Computed values

PET-OMAD-S (machine-learned potential) predicts that Ga substituting for Si in CsCl-type RuSi (Pm-3m) (1 in 16) has an energy of substitution of 0.41 eV.
r²SCAN+D3(BJ) predicts that tetragonal Na$_2$HF (P4/mmm) has a Debye temperature from elastic constants of 521.3 K.
PBEsol predicts that monoclinic ordered Zr$_{0.25}$Ti$_{0.75}$SO (Cm) has a V/N of 19.1 A^3/atom.
PBE gives a neutral O interstitial defect in trigonal ordered Ge$_{0.5}$SiSn$_{0.5}$C (P3m1) (cell size N$_{atoms}$ = 24) an electronic density of states near the Fermi level (within about 0.4 eV) of 0.093 states/eV per atom.
MACE-MPA-0+D3(BJ) (machine-learned potential) gives a neutral Se vacancy (site 2 of 7) in trigonal ordered WS$_{0.25}$Se$_{1.75}$ (P3m1) (36-atom simulation cell, with respect to the elemental phases) a defect formation enthalpy ΔH$_f$ of 2.99 eV.
PBE predicts that a rhombohedral Li$_2$HCl(11-20) slab (R-3m) (film 8.3 angstroms in thickness) has an ionisation energy of 5.45 eV.
LAK predicts that tetragonal Ba$_4$Zr$_2$SnPbO$_{12}$ (I4/mmm) (remark: doubtful: it includes the strain energy of another functional's geometry) has a ΔH$_f$ of -2.94 eV/atom.
MACE-MPA-0 (machine-learned potential) gives rhombohedral Sc$_2$O$_3$ (R-3c) a polycrystalline shear modulus in the Voigt-Reuss-Hill approximation of 83.24 GPa, a Young's modulus (Voigt–Reuss–Hill average) of 213.5 GPa, an elastic modulus C$_{11}$ of 299.1 GPa, an elastic modulus C$_{12}$ of 133.4 GPa, an elastic modulus C$_{13}$ of 97.60 GPa and an elastic modulus C$_{33}$ of 234.1 GPa. As measured, Sc2O3 (Ia-3) has a shear modulus of 90.52 GPa (sonic resonance). As measured, Sc2O3 (cubic, Ia-3) has a Young's modulus of 220 GPa (293 K).